First-principles data

At the DFT-HSE06 level, Na2TaNbO6 (R3) shows a calculated bandgap energy of 4.04 eV.
Measurements on Re3Se4Cl (P-1) find an optical gap of 1.48 eV (photoluminescence). At the HSE06@PBE level, Re3Se4Cl (P-1) shows a calculated bandgap energy of 1.65 eV.
According to HSE06@PBE, ordered AlP0.5Sb0.125As0.375 (R3m) has a calculated bandgap energy of 1.47 eV.
In experiments on W0.5Mo0.5Se2 (monolayer, P63/mmc), the optical gap is 1.65 eV (monolayer, 12 K, photoluminescence). According to DFT-HSE06, a 2D slab of ordered W0.5Mo0.5Se2 (Pmmn) (2-layer stack) has a calculated bandgap energy of 1.70 eV.